compound; symmetry; expt.; theory; result
Mn3O5(OH); Cm; -; r2SCAN+U+rVV10; "maximum local magnetic moment 3.25 μB; saturation magnetization 0.51 T; energy advantage of parallel spin alignment over the best alternative arrangement -9 meV per magnetic atom"
Pr2O3; R-3c; Pr2O3 (P321): volume 15.40 Å³/atom (diffraction); HSE06; V/N 17.2 Å³/atom